Simulation summary

The (100) surface of ScNbSi2 (Pmn21) (7.4 Å film) was studied in PBE, where its calculated band-gap energy equals 0.00 eV. The (010) surface of GeSiO₄ (No. 14) (6.6 Å thick) was studied in PBE0+D3(BJ), where its calculated band-gap energy equals 5.41 eV. As measured, bulk BiCuSeO (ZrSiCuAs type, P4/nmm) has a band gap of 0.82 eV. Within PBEsol, the (100) surface of BiCuSeO (P4/nmm) (7.9 Å film) is found to have a calculated band-gap energy of 0.40 eV. The (11-20) surface of ZnSiSb₂ (No. 156) (8.6 Å thick) was studied in LDA (remark: doubtful: the gap is so narrow that the bands may be crossed or inverted), where its calculated band-gap energy equals 0.12 eV. In experiments on bulk Te (hexagonal, P3121), the band gap is 0.33 eV. The (0001) surface of tellurium (Te) (No. 152) (6.0 Å thick) was studied in PBE, where its calculated band-gap energy equals 0.35 eV. Experiment gives bulk Ga2O3 (α, corundum, R-3c) a band gap of 5.1 eV. Within PBE, the (0001) surface of corundum-type gallia (9.0 Å thick) is found to have a calculated band-gap energy of 2.91 eV. The (110) surface of VGeSi (No. 22) (6.1 Å thick) was studied in PBE, where its calculated band-gap energy equals 0.00 eV. Measurements on GeSe (Pnma) find a band gap of 1.26 eV (nanostructure, 4 layers, diffuse reflectance). A 2D sheet of α-germanium monoselenide (No. 62) (number of layers: 1) was studied in HSE06@PBE, where its calculated band-gap energy equals 1.63 eV. Sc₂GaIn₃N₆ (No. 8) was studied in WC, where its calculated band-gap energy equals 1.09 eV. Within PBE, hexagonal LiZnSb (P63mc) is found to have a calculated band-gap energy of 0.40 eV. When BaZrS3 (Pnma) is measured, the band gap is 1.94 eV (powder). Within HSE06@PBE, perovskite barium zirconium sulfide (No. 62) is found to have a calculated band-gap energy of 2.09 eV. A 2D sheet of SnGeS₄ (No. 10) (2 layers thick) was studied in PBE0@PBE, where its calculated band-gap energy equals 2.34 eV.